Within BEEF-vdW, ordered Sr$_{0.5}$Ca$_{0.5}$AuAl [#164] is found to have an atomic volume of 24 A^3/atom.
Mg2PN3 [Cmc21] was studied in PBEsol, where its atomic volume equals 11 A^3/atom. As measured, Mg2PN3 (Cmc21) has a volume of 10.87 Å³/atom (diffraction).